crystal & symmetry & method & remark & magnetic moment [μB/atom] & experiment \\
\hline
Pt3Ge & P4/mbm & DFT (PBE) & - & 0.00 & - \\
Sc$_3$Ni$_2$In$_4$ & P$\bar{6}$ & DFT (r2SCAN) & - & 0.00 & - \\
Rb6Te2O9 & C2/c & DFT (r2SCAN) & - & 0.00 & - \\
K$_2$HgTe$_2$ & Ibam & r2SCAN+rVV10 & - & 0.00 & - \\
CeScS$_2$ & R$\bar{3}$m & DFT (PBE) & - & 0.00 & - \\
BaCd$_2$As$_2$ & I4/mmm & HSEsol & - & 0.00 & - \\
K$_2$Cd$_2$BP$_3$ & Cmcm & DFT (r2SCAN) & - & 0.00 & - \\
NaAcSe$_2$ & R$\bar{3}$m & r2SCAN+rVV10 & - & 0.00 & - \\
KV$_2$HO$_2$ & P$\bar{3}$m1 & DFT (r2SCAN) & - & 0.00 & - \\
Hg$_2$GeSe$_4$ & I$\bar{4}$ & r2SCAN+rVV10 & - & 0.00 & - \\
Be$_3$MnTe$_4$ & I$\bar{4}$2m & r2SCAN+rVV10 & - & 0.00 & - \\
LiBaAs & P$\bar{6}$m2 & DFT (r2SCAN) & - & 0.00 & - \\
Mg4CdS5 & I-4 & HSEsol & - & 0.00 & - \\
Hf$_3$RhIr$_2$Bi$_3$ & P3m1 & r2SCAN+rVV10 & - & 0.00 & - \\
LiFe(TeO$_3$)$_2$ & P3 & r2SCAN+U & - & 0.00 & - \\
Ca$_2$Y$_2$BeN$_4$ & C2/m & DFT (r2SCAN) & - & 0.00 & - \\
HgIn2S4 & I-42m & DFT (r2SCAN) & - & 0.00 & - \\
MnV(BO$_3$)$_2$ & P$\bar{1}$ & r2SCAN+U & - & 0.00 & - \\
K$_2$WNCl$_5$ & I4mm & r2SCAN+U+rVV10 & - & 0.00 & - \\
NaScSe$_2$ & R$\bar{3}$m & HSEsol & - & 0.00 & - \\
Ho$_2$Cu$_3$AuSi$_4$ & P$\bar{4}$m2 & DFT (r2SCAN) & 4f moments left out & 0.00 & - \\
Cs$_3$NbS$_4$ & Pnma & r2SCAN+rVV10 & - & 0.00 & - \\
ReO3-type TiF$_3$ & - & DFT (PBE) & - & 0.25 & - \\
Na2BeSnS4 & I-4 & r2SCAN+rVV10 & - & 0.00 & - \\
Hf$_3$Pb & Pm$\bar{3}$m & DFT (r2SCAN) & - & 0.00 & - \\
CrO(OH) & Pmn21 & DFT (PBEsol) & - & 0.00 & - \\
Be$_6$Nb$_2$VN$_9$ & P1 & DFT (r2SCAN) & - & 0.00 & - \\
Mn$_3$As$_2$ & Pn$\bar{3}$m & DFT (r2SCAN) & - & 0.00 & Mn3As2 (C2/m): net moment = 0.198 μB/atom (in a field of 10 kOe, at a low temperature, by magnetometry, on a powder) \\
Ge$_2$H$_3$Cl$_2$ & R3 & r2SCAN+D4 & - & 0.00 & - \\
BaLa$_2$F$_8$ & C2/m & hybrid DFT (HSE06) & - & 0.00 & - \\
Cs$_3$Au$_2$Sn$_2$ & P$\bar{4}$2m & DFT (PBE) & - & 0.00 & - \\
SrEuBe$_2$Si$_2$ & P$\bar{3}$m1 & DFT (r2SCAN) & - & 1.18 & - \\